compound & symmetry & system & functional & calculated band gap [eV] & observed \\
\hline
orthorhombic Sn2Hg4S4TeSe & No. 38 & - & HSE03 & 0.0 & - \\
orthorhombic SnTi2Ba3O9 & No. 65 & -3% biaxial strain parallel to (001) & r²SCAN & 2.7 & - \\
rhombohedral Al2GaInP4 & No. 160 & -2% biaxial strain parallel to (0001) & HSE06 & 1.7 & - \\
B3 AlP & - & biaxially strained by +1.6% in the (001) plane, cell otherwise fixed & HSE06 & 2.3 & unstrained AlP (F-43m): band gap = 2.45 eV (300 K) \\
In4GaAlN6 & P3m1 & - & LDA & 0.4 & - \\
monoclinic HfVAs2Cl2 & No. 10 & at 0.5 gigapascals & rVV10 & 0.0 & - \\
orthorhombic tridymite (SiO2) & No. 20 & uniaxial [100] strain of +0.8% & HSE06 & 7.3 & unstrained SiO2 (amorphous, fused silica): band gap = 9.0 eV (298 K) \\
GaAlN2 & P3m1 & - & GW (G0W0 from PBE) & 4.1 & - \\
orthorhombic HInO2 & No. 31 & - & r²SCAN & 2.5 & optical gap = 3.7 eV (at an unstated temperature, by diffuse reflectance, on a powder) \\
tetragonal PdN2 & No. 141 & - & PBE & 0.0 & - \\
hexagonal YCl3 & No. 176 & - & HSE06@PBE & 5.4 & - \\
tetragonal NiPtHf2Ge2 & No. 115 & biaxially strained by +2% in the (001) plane, cell otherwise fixed & PBEsol & 0.3 & - \\
W2SeO9 & P4/mmm & - & PW91 & 0.0 & - \\
tetragonal Cu2AsCl & No. 99 & - & SCAN & 0.0 & - \\
trigonal Mg2HgSeTe2 & No. 156 & +2.4% biaxial strain parallel to (0001) & GW (G0W0 from PBE) & 0.8 & - \\
trigonal Zn2HgCd3Te6 & No. 156 & at 1.5 gigapascals & HSE06@PBE & 1.1 & - \\